Calculated properties

Within PBE, Zn₄SSeTe₂ in #156 is found to have a lattice constant a of 4.162 Å and a lattice constant c of 13.60 Å.
A (111)-oriented surface of cubic calcium fluoride (slab thickness = 15.9 Å) was studied in PBE, where its electron affinity equals 1.40 eV.
Within r2SCAN, a film, in (001) orientation, of Ta₃N₅ (tantalum(V) nitride) (thickness ≈ 10 Å, Sb substituted for the outermost Ta) is found to have an electron affinity of 4.42 eV.
ordered Sn₀.₁₂₅Ge₀.₂₅Si₀.₆₂₅ in #8 was studied in PBEsol (remark: doubtful: the gap is so narrow that the bands may be inverted), where its hole mass (harmonic mean over directions) equals 0.151 m_e.
The (010) surface of In2SbBi in P21/m (7.2 Å film) was studied in PBE (remark: doubtful: it includes the strain energy of another functional's geometry), where its surface energy equals 0.33 J/m2.
A (100)-oriented surface of Au₅CuSn₆ in #12 (slab thickness = 19.8 Å) was studied in PBEsol, where its surface energy equals 0.80 J/m2.
Within r2SCAN, the point defect Bᵢ (q = 0) in HfNbC₂ in #123 (32-atom simulation cell) is found to have a largest shift of a host atom of 0.491 Å.
Y₂AlN₃ in #71 was studied in PBE, where its bulk modulus equals 167 GPa.
Within HSE06@PBE, AlBN₂ in #38 is found to have a calculated band gap of 4.15 eV.
Within MACE-MPA-0 (machine-learned potential), Ti₃PdSi₄ in #6 is found to have a formation energy of -0.59 eV/atom.
A two-dimensional structure of 1T-tin disulfide (3-layer) was studied in PBEsol+D3(BJ), where its electron affinity equals 5.25 eV. Experiment gives SnS2 (P-3m1) an electron affinity of 4.16 eV (single crystal, 300 K, slight surface contamination, possible band bending, XPS and IPES).
Within HSEsol, a (112̄0)-oriented surface of ScY₂AlO₆ in #187 (slab thickness = 7.1 Å) is found to have a calculated band gap of 4.61 eV.
Within PBE, a neutral P vacancy (next to 4 Al) in In3Al3P2Sb4 in P3m1 (36-atom cell) (remark: doubtful) is found to have a net spin moment of the cell of 0.094 μB and a largest spin moment on one atom of 0.005 μB.
Within PBE, the point defect Va_Ge (q = 0) in PbGe in #216 (supercell size: 32 atoms, chemical potential limit: Pb-rich) is found to have a formation energy of 1.17 eV.
Within PBE, ordered Sc₀.₈In₀.₂N in #87 is found to have a volume of 11.8 Å³/atom.
Within PBE, tetragonal red lead (remark: doubtful) is found to have a hole mass (harmonic mean over directions) of 1.012 m_e.
Within PBE, the point defect Ti_Sb (q = 0) in Ti₄InC₂Sb in #187 (32-atom simulation cell) is found to have a mean outward shift of the defect site's first shell of neighbours of 0.008 Å and a largest shift of a host atom of 0.055 Å.
Within rSCAN, a (112̄0)-oriented surface of Al₂NP in #156 (slab thickness = 3.5 Å) (remark: doubtful: it includes the strain energy of another functional's geometry) is found to have a surface energy of 0.42 J/m2.
Within PBE, RuRh₃ in #44 is found to have a density of states within about 0.4 eV of the Fermi level of 1.433 states/eV per atom, a Drude plasma energy (mean over directions) of 6.746 eV, a resistivity times mean free path, ρλ (mean over directions) of 4.751 10⁻¹⁶ Ω m² and an energy of mixing from Ru and Rh in the P63/mmc structure of 9.301 meV/atom.
The (001) surface of GaAl2 in C2/m (9.4 Å film) was studied in PBE, where its work function equals 3.98 eV.
Within rev-vdW-DF2, TiNbSi4 in F222 is found to have a density of states within about 0.2 eV of the Fermi level of 0.262 states/eV per atom.
Within HSE06@PBE, a sheet of α-GeSe in Pnma (2 layers) is found to have an ionization potential of 4.78 eV. Experiment gives GeSe (orthorhombic (GeS-type, Pnma)) an ionisation energy of 5.47 eV (photoemission).
ZrTiSi2O8 in Pm was studied in PBE0, where its calculated widest gap near the Fermi level equals 6.799 eV and its calculated gap between filled and empty levels equals 6.799 eV.
ordered InP₀.₂As₀.₈ in #8 was studied in HSE06, where its calculated widest gap near the Fermi level equals 0.547 eV and its calculated gap between filled and empty levels equals 0.547 eV.
Within PET-OMAD-S (machine-learned potential), the point defect Va_As (q = 0) (next to 1 Ga and 3 In) in InGaPAs in #8 (36 atoms per supercell, pure elements as reference) is found to have a formation energy of 2.01 eV.
Within PBEsol, ordered Sn₀.₂₅Si₀.₂₅Ge₀.₅ in #157 is found to have a formation energy of 0.09 eV/atom.
Within HSE03, a two-dimensional structure of ordered MoTe₀.₅S₁.₅ is found to have a calculated band gap of 1.78 eV.
A two-dimensional structure of ordered InTe₀.₅Se₀.₅ in #156 (3-layer) was studied in r2SCAN+D3(BJ) (remark: doubtful), where its electron affinity equals 4.55 eV.
The point defect Se_S in zirconium carbosulfide MAX phase in #194 (site fraction 1/8) was studied in r2SCAN, where its lattice constant a equals 3.435 Å, its lattice constant c equals 12.24 Å, its mean distance from the doped site to its 6 nearest neighbours equals 2.739 Å and its change in volume per atom equals 0.825 %.
In₃Al₃P₂As₄ in #21 was studied in WC, where its hole mass (harmonic mean over directions) equals 0.128 m_e.
A (110)-oriented surface of ordered Sn₀.₅Si₀.₅O₂ in #141 (slab thickness = 4.6 Å) was studied in revPBE+D3(BJ), where its electron affinity equals 6.21 eV.
Within PBEsol, the (11-20) surface of R8 Si in R-3 (16.4 Å film, hydrogen-capped) is found to have an electron affinity of 4.10 eV.